First-principles data

DFT-PBEsol predicts that cristobalite-like boron orthophosphate (+1.5% biaxial strain in the (100) plane) has a unit-cell edge length c of 6.774 Å, a mass density of 2.668 g/cc, an average nearest-neighbour interatomic distance of 1.482 Å, a shortest O nearest-neighbour distance of 1.468 Å, a longest O–neighbour distance in the first coordination sphere of 1.543 Å and an out-of-plane strain ε_⊥ for the (100) orientation of -0.030 %. Measurements on BPO4 (tetragonal, I-4) find a density of 2.807 g/cm³ (X-ray density, hydrothermally grown). Measurements on unstrained BPO4 (high-cristobalite type, I-4) find a = 4.332, c = 6.64 Å (X-ray diffraction).
DFT-PBEsol gives GeSiC2 in No. 160 (-2.4% biaxial strain in the (11-20) plane) a unit-cell edge length c of 15.76 Å, a mass density of 4.673 g/cc, an average nearest-neighbour interatomic distance of 1.737 Å, a shortest C nearest-neighbour distance of 1.562 Å, a longest C–neighbour distance in the first coordination sphere of 1.562 Å and an out-of-plane strain ε_⊥ for the (11-20) orientation of 0.790 %.
DFT-PBEsol predicts that gamma-molybdenum monocarbide (+1.5% uniaxial strain along [11-20]) has a unit-cell edge length c of 2.800 Å, a mass density of 8.753 g/cc, an average nearest-neighbour interatomic distance of 2.178 Å, a shortest C nearest-neighbour distance of 2.178 Å, a longest C–neighbour distance in the first coordination sphere of 2.189 Å and an average lateral strain of -0.336 %. Experimentally, unstrained MoC (hexagonal, P-6m2) has a = 2.901, c = 2.786 Å (diffraction database reference). Experimentally, unstrained MoC (γ, hexagonal, P-6m2) has a density of 8.7 g/cm³.